With r2SCAN, we obtain for Pt2CuAl (Pmmm) an average volume per atom of 14 Å³/atom.
Calculations on Ba<sub>3</sub>CaAg<sub>4</sub>Se<sub>2</sub>Te<sub>2</sub>F<sub>4</sub> (No. 107) with r2SCAN yield an average volume per atom of 23 Å³/atom.
With PBEsol, we obtain for the Ni-Au-Zn compound NiAuZn<sub>3</sub> (No. 11) an average volume per atom of 14 Å³/atom.
With r2SCAN, we obtain for the tungsten oxide WO<sub>2</sub> (No. 60) an average volume per atom of 11 Å³/atom. In experiments on WO2 (P21/c), the volume is 11.09 Å³/atom (diffraction).
Calculations on Zr2SnPt3Se6Te6 (Cm) with rVV10 yield an average volume per atom of 26 Å³/atom.
Calculations on the Co-Pt-Ni compound Co<sub>4</sub>Pt<sub>3</sub>Ni (No. 71) with r2SCAN yield an average volume per atom of 13 Å³/atom.
Calculations on the molybdenum iron silicide MoFe<sub>3</sub>Si<sub>2</sub> (No. 123) with r2SCAN yield an average volume per atom of 11 Å³/atom.
Calculations on BeCdSnSiP<sub>4</sub> (No. 82) with PBEsol+D3 yield an average volume per atom of 20 Å³/atom.
Calculations on La<sub>2</sub>Co<sub>2</sub>Pb<sub>3</sub>GeSi<sub>2</sub> (No. 5) with PBEsol yield an average volume per atom of 21 Å³/atom.
With PBEsol, we obtain for Ba<sub>2</sub>TeH<sub>2</sub> (No. 139) an average volume per atom of 26 Å³/atom.
With PBEsol, we obtain for Mg<sub>4</sub>SiGeO<sub>8</sub> (No. 156) an average volume per atom of 11 Å³/atom.
Calculations on Pb<sub>2</sub>Sn<sub>4</sub>Zn<sub>2</sub>SeS<sub>7</sub> (No. 1) with PET-OMat-S (machine-learned potential) yield an average volume per atom of 27 Å³/atom.